Calculated properties

formula & symmetry & system & method & remark & result & measured \\
\hline
spinel Sn3N4 & Fd-3m & In substituting for Sn (4-fold site), 1 in 12 & DFT-PBEsol & - & largest atomic spin magnetic moment 0.094 Bohr magnetons & - \\
PtNiSi$_{2}$ & Pmc2$_{1}$ & (010) surface plane, 17.3 Å thin film & DFT-PBE & - & electron work function 4.81 eV & - \\
In$_{3}$Ga$_{2}$P$_{4}$As & R3m & (11$\bar{2}$0) surface plane, 6.2 Å thin film & SevenNet-l3i5 (machine-learned potential) & - & surface energy per unit area 0.59 J/m2 & - \\
Mo$_{4}$S$_{6}$TeSe & - & two-dimensional (2D) nanosheet & DFT-PBEsol & - & CBM effective mass 0.63 m_0 & - \\
PtCo$_{2}$Si$_{6}$ & Immm & - & DFT-PBEsol & - & cell parameter a 3.813 Å; lattice constant b 5.594 Å; c-axis lattice parameter 11.43 Å; crystal density 6.561 g/cc; mean distance to the closest neighbouring atom 2.324 Å; smallest interatomic separation 2.298 Å & - \\
GaBP$_{2}$ & R3m & neutral copper interstitial (Cu$_{\mathrm{i}}$), +1.6% biaxial strain in the (0001) plane (cubic {111}), 28-atom supercell & DFT (LDA) & doubtful & net spin magnetic moment per cell 0.000 Bohr magnetons; largest atomic spin magnetic moment 0.000 Bohr magnetons & - \\
AlIn3Sb4 & P-43m & - & DFT-PBE & - & formation energy -0.14 eV/atom & - \\
ZrNbCN & R3m & S substituting for N, 25% S & DFT-PBEsol & - & density of states within about 0.4 eV of the Fermi energy 0.242 states/eV per atom & - \\
ordered Sn$_{0.2}$Si$_{0.8}$C & P3m1 & gallium dopant on a silicon site (Ga$_{\mathrm{Si}}$) (site 1 of 4), on 1 of 16 sublattice sites & PBE+D3 & doubtful: it includes the strain energy of another functional's geometry & substitutional energy 1.86 eV & - \\
ZrNi2 & Fd-3m & - & DFT-PBEsol & - & density of states within about 0.4 eV of the Fermi energy 1.019 states/eV per atom & - \\
diamond-cubic germanium & - & - & DFT-r2SCAN & - & volume per atom 22.8 Å^3/atom & volume = 22.63 Å³/atom (diffraction) \\
SrZrO3 & Pnma & (001) surface, 8.6 Å film & r2SCAN+rVV10 & - & electron affinity (EA) 1.98 eV & - \\
InAl3C3 & P-6m2 & N substituting for C (4-fold site), 1 in 12 & DFT-PBEsol & - & density of states within about 0.4 eV of the Fermi energy 0.226 states/eV per atom & - \\
ordered Sn$_{0.2}$Ge$_{0.8}$Te & Cm & (010) surface plane, 6.3 Å thin film & DFT-PBE & doubtful: it includes the strain energy of another functional's geometry & surface energy per unit area 0.32 J/m2 & - \\
B20 manganese monosilicide & - & (001) surface plane, 9.0 Å thin film & DFT-PBEsol & - & density of states within about 0.2 eV of the Fermi energy 0.564 states/eV per atom; spin polarisation of the electronic states near the Fermi level -36.30 %; largest atomic spin magnetic moment 2.568 Bohr magnetons & - \\
Li$_{2}$IrReO$_{6}$ & R$\bar{3}$ & - & DFT-HSE06 & - & calculated largest energy gap near the Fermi level 0.957 eV; calculated energy gap between occupied and unoccupied states 0.957 eV & - \\
PdSe2 & Pbca & neutral Se vacancy, 24-atom cell, Se-rich & DFT-r2SCAN & doubtful: it includes the strain energy of another functional's geometry & E$_{form}$ 0.97 eV & - \\
InGa$_{4}$Al$_{3}$SbAs$_{7}$ & Pm & - & DFT-PBE & doubtful: it includes the strain energy of another functional's geometry & formation energy -0.33 eV/atom & - \\
Zr$_{2}$CN & P4/mmm & (110) surface plane, 9.2 Å thin film & DFT-PBEsol & - & electron work function 3.05 eV & - \\
Si$_{2}$CO$_{6}$ & C2 & antimony dopant on a silicon site (Sb$_{\mathrm{Si}}$), 25% Sb substitution & DFT-PBEsol & - & calculated largest energy gap near the Fermi level 2.989 eV; calculated energy gap between occupied and unoccupied states 0.356 eV & - \\
NbSSe & P63mc & sheet, 1 layer & rev-vdW-DF2 & - & calculated E$_{g}$ 0.00 eV & - \\
GdSc4In3O12 & P3m1 & - & B3LYP & - & largest atomic spin magnetic moment 6.786 Bohr magnetons & - \\
NbSe2 & P63/mmc & sheet, 4 layers & PBE+D3(BJ) & - & energy of cleavage 0.67 J/m2 & - \\
FeCoPtNi & Pmm2 & (110) surface, 6.3 Å film & DFT-PBEsol & - & surface energy per unit area 2.11 J/m2 & - \\
ordered GaSe$_{0.5}$S$_{0.5}$ & P3m1 & - & PBE+D3 & - & CBM effective mass 0.17 m_0 & - \\
Y$_{4}$Sc$_{2}$InGaN$_{8}$ & Cm & - & DFT-PBEsol & - & average distance between In and its 6 nearest neighbours 2.380 Å; average distance between Ga and its 6 nearest neighbours 2.322 Å & - \\
WMo$_{2}$S$_{3}$Se$_{3}$ & Cm & two-dimensional (2D) nanosheet, 1-layer slab & HSE06@PBE & doubtful & electron affinity (EA) 3.29 eV & - \\
Cs$_{3}$Rb$_{5}$Pb$_{2}$Cl$_{12}$ & R32 & - & PW91 & doubtful: it includes the strain energy of another functional's geometry & formation energy -1.84 eV/atom & - \\
WMoS3Te & P3m1 & - & DFT-PBE & - & calculated energy gap between occupied and unoccupied states 0.000 eV & - \\
RbFeS2 & C2/c & (001) surface, 9.5 Å film & DFT-PBEsol & - & total magnetic moment per atom 0.50 μB/atom & - \\
Na6SbBi & P-6m2 & (11-20) surface, 13.4 Å film & vdW-DF-cx & - & electron affinity (EA) 3.53 eV & - \\
ordered Sn$_{0.5}$Ge$_{0.5}$O & P4/nmm & neutral germanium vacancy (V$_{\mathrm{Ge}}$), 32-atom simulation cell & HSEsol & - & calculated largest energy gap near the Fermi level 0.882 eV; calculated energy gap between occupied and unoccupied states 0.000 eV & - \\